Calculated properties

Within MACE-MPA-0 (machine-learned potential), VTaO4 (I-4m2) is found to have a volume of 12.9 A^3/atom.
Within vdW-DF-C09, TiCd (P4/nmm) (+3% biaxial strain in the (001) plane) is found to have a volume of 18.5 A^3/atom. In the lab, unstrained TiCd (P4/nmm) shows a volume of 18.88 Å³/atom (diffraction).